DFT results

At the LDA level, a two-dimensional (2D) nanosheet of InTaS₂Se₂ in Pm (1L) (remark: doubtful) shows an EA of 5.59 eV.

At the revTPSS level, the (112̄0) surface of Al₂PAs in R3m (thickness t = 9.9 Å) shows an EA of 4.71 eV.

At the PW91 level, the (111) surface of vacancy-ordered double perovskite Rb₂SnBr₆ (thickness t = 6.1 Å) shows an EA of 4.59 eV.

According to revPBE+D3(BJ), a two-dimensional (2D) nanosheet of Sb₂Se₂Te in R3̄m (1L) has an EA of 4.34 eV.

At the GGA-PBE level, the (110) surface of HfSiO₄ in I4₁/amd (thickness t = 4.7 Å) shows an EA of 3.92 eV.

At the GGA-PBEsol level, the (112̄0) surface of wurtzite InSb (thickness t = 6.9 Å) shows an EA of 4.29 eV. Experimentally, InSb (F-43m) has an electron affinity of 4.59 eV.

At the vdW-DF level, the (001) surface of clinopyroxene MgGeO₃ (thickness t = 10.3 Å) shows an EA of 4.51 eV.

At the HSE06@PBE level, the (100) surface of GaPO₄ in I4̄ (thickness t = 10.0 Å) shows an EA of 4.82 eV.

At the HSE06@PBE level, a (110) film of MgSiN2 (about 10 Å thick (on the ordered crystal's own axes)) shows an EA of 2.30 eV.

According to HSE, a thin (010)-oriented layer of V₂O₅ (approximately 12 Å thick, with Se on the outermost O sites) has an EA of 5.13 eV.

According to vdW-DF2, a two-dimensional (2D) nanosheet of BiSbTe₃ in C2/m (1L) has an EA of 4.24 eV.

According to GGA-PBE, the (101̄0) surface of CaMgS₂ in R3̄m (thickness t = 4.5 Å) has an EA of 2.81 eV.

At the GGA-PBEsol level, the (001) surface of β-InGaO₃ (thickness t = 11.8 Å) shows an EA of 5.94 eV.

According to PBE+D3(BJ), the (111) surface of cuprite-type Ag₂O (thickness t = 5.4 Å) has an EA of 4.67 eV.

According to LDA, Se_Cl in a sheet of CrOCl (doped with 12.5% selenium) (remark: doubtful) has an EA of 5.52 eV.

According to r²SCAN+rVV10, a two-dimensional (2D) nanosheet of HfSSe in P3m1 (1L) (remark: doubtful) has an EA of 4.95 eV.

According to PBE+D3(BJ), a two-dimensional (2D) nanosheet of PbZnSe₂ in R3m (4 ML) (remark: doubtful) has an EA of 4.81 eV.

According to GGA-PBE, a sheet of HfZrSe4 in C2/m (1 layer) has an EA of 5.09 eV.

At the LDA level, a (010) film of Ta2O5 (about 13 Å thick) shows an EA of 5.03 eV.

According to PBE+D3(BJ), a sheet of α-HgI2 in P42/nmc (5 layers) has an EA of 4.78 eV.

According to r²SCAN, the (001) surface of MgO (thickness t = 8.4 Å) has an EA of 1.20 eV. Measurements on MgO (Fm-3m) find an electron affinity of 1 eV.

According to HSE06@PBE, the (001) surface of rock-salt PbSe in Fm3̄m (thickness t = 12.4 Å) has an EA of 3.33 eV. When PbSe (Fm-3m) is measured, the electron affinity is 4.2 eV.

At the HSE level, a two-dimensional (2D) nanosheet of WMoTe₄ in Pmmn (1L) shows an EA of 3.51 eV.

At the PBE+D3(BJ) level, a two-dimensional (2D) nanosheet of α-SnO in P4/nmm (2 ML) shows an EA of 3.48 eV. Experimentally, SnO (P4/nmm) has an electron affinity of 3.8 eV (printed film about 4 nm thick, UPS).

According to HSE06@PBE, the (110) surface of zinc-blende SiGe in F4̄3m (7.9 Å film with H-terminated surfaces) has an EA of 3.04 eV.

According to GGA-PBEsol, the (010) surface of LiAg2Br3 in Cmmm (8.4 Å film) has an EA of 4.13 eV.

At the HSE level, a two-dimensional (2D) nanosheet of MoW₂S₆ shows an EA of 4.04 eV.

According to PBE0, the (010) surface of ScGa₂Al₃N₆ in C2/m (thickness t = 13.4 Å) has an EA of 3.69 eV.

According to HSE, a sheet of Sn2GeSe6 in R-3 (1 layer) has an EA of 5.23 eV.

According to LDA, a thin (110)-oriented layer of TlI (approximately 15 Å thick, with In on the outermost Tl sites) has an EA of 4.24 eV.

At the GGA-PBEsol level, the (10-10) surface of Al5GaN6 in P31m (9.4 Å film) shows an EA of 3.07 eV.

According to LAK, the (100) surface of alpha-cristobalite SiO₂ in P4₁2₁2 (thickness t = 10.2 Å) has an EA of 4.83 eV. Measurements on SiO2 (amorphous) find an electron affinity of 0.9 eV (298 K).